Simulation summary

- tetragonal AgGaS2, -3% biaxial strain in the (110) plane: HSE06 (remark: without LO-TO splitting) highest-frequency Γ mode without LO–TO splitting 380 cm⁻¹; vs lab value: unstrained AgGaS2 (I-42d): highest zone-centre phonon 368 cm⁻¹ (a transverse E mode)
- monoclinic Li3AgGe2O6 (space group P21): SevenNet-0 (machine-learned potential) compression modulus 64 GPa
- BaSr5O6 (space group P-62m): r²SCAN formation energy from the elements -2.85 eV per atom
- monoclinic KNaZr2O6 (space group Cm): r²SCAN εs 13.5
- monoclinic AgGaSe2O8 (space group C2/m): r²SCAN formation energy from the elements -0.92 eV per atom
- monoclinic HfZr3S8 (space group Pm): LDA (remark: doubtful: it includes the strain energy of another functional's geometry) formation energy from the elements -1.67 eV per atom
- trigonal W2Se3Te (space group P3m1), -3% biaxial strain in the (0001) plane: LDA average volume per atom 19.8 Å3/atom
- orthorhombic Al4NP3 (space group Amm2): GFN1-xTB (tight binding) frequency of the lowest Γ-point optical mode (negative values denote imaginary frequencies) 87.00 cm⁻¹
- triclinic TaWS4 (space group P1): r2SCAN+D3(BJ) cell length a 3.251 Å, unit-cell parameter b 5.641 Å, lattice constant c 6.353 Å, ρ_calc 7.356 g/cm³, ⟨dNN⟩ 2.419 Å, average distance from W to its 6 nearest neighbors 2.418 Å
- TaRh2Ga (space group I4/mmm), on the lattice of HfRh2Ga: r²SCAN ⟨dNN⟩ 2.721 Å, mean bond length between the Ta site and its 12 nearest neighbours 2.806 Å
- tetragonal Mn4Fe (space group I4/m), at 6 GPa: PBEsol DOS within ~0.2 eV of EF 1.425 states/eV per atom, spin polarisation in the vicinity of the Fermi level 37.35 %, largest local spin magnetic moment μ_spin 2.069 μB
- MnRhPtAu (space group Pmmm): PET-OMat-S (machine-learned potential) compression modulus 152 GPa
- CSe2 (space group Pa-3): rVV10 average volume per atom 28.9 Å3/atom
- trigonal InAlMo2O8 (space group P-3m1): TPSS calculated band gap 3.32 eV
- Sc2CS (space group R3m), +2% biaxial strain in the (0001) plane: r2SCANh calculated smallest direct gap 1.542 eV
- monoclinic Sc6Sn2SiTe3 (space group C2/m), at 2 GPa: HSEsol+SOC calculated band gap 0.00 eV